In experiments on Ir (Fm-3m), the volume is 14.15 Å³/atom (diffraction).
Task: estimate the GFN1-xTB (tight binding) result for hexagonal close-packed Ir.
Answer: cell volume per atom 15 Å^3/atom

Q: What does PBEsol give for Ti2WSi6 (C222) (remark: without LO-TO splitting)?
A: The highest-frequency Γ mode without LO–TO splitting is 420 cm⁻¹.

Task: estimate the PBEsol result for Cu2SnTe3 (Imm2) (at a pressure of 1.5 GPa).
Answer: frequency of the lowest Γ-point optical mode (negative values denote imaginary frequencies) 42.76 cm⁻¹

Task: estimate the r²SCAN result for Ba2AlTaO6 (P4/mmm).
Answer: cell volume per atom 13 Å^3/atom

Q: What does PBEsol give for Au2HfCl2Br4 (C2/m)?
A: The cell volume per atom is 34 Å^3/atom.

Q: What does PBEsol give for Pd2AuSn2 (P3m1)?
A: The ΔHf is -0.4 eV/atom.

Q: What does LDA give for YScSe2 (Cm)?
A: The DOS near EF (about ±0.4 eV) is 0.491 states/eV per atom.

Q: What does PET-OMat-S (machine-learned potential) give for CuHf2P3 (P-4m2)?
A: The C44 is 8.94 GPa, the ν (Hill average) is 0.386, the speed of sound (longitudinal, polycrystalline) is 4.363 km s⁻¹, the polycrystalline shear wave velocity is 1.879 km s⁻¹ and the elastic-constant Debye temperature TD is 247.7 K.

Q: What does mBJ give for BeCdSi2As4 (I-4) (under uniaxial strain of -2.25% in the [001] direction, other dimensions fixed)?
A: The theoretical lowest direct band-gap energy E_dir is 1.744 eV.

Q: What does HISS give for cubic CaZrO3 (Pm-3m)?
A: The frequency of the lowest Γ-point optical mode (negative values denote imaginary frequencies) is -164.8 cm⁻¹.

Q: What does HSE06 give for CuHg2AlSe4 (I-4)?
A: The effective mass of electrons is 0.08 m0.

Q: What does TM give for PdIn4Sb (C2/m) (remark: doubtful: it includes the strain energy of another functional's geometry)?
A: The ΔHf is 0.0 eV/atom.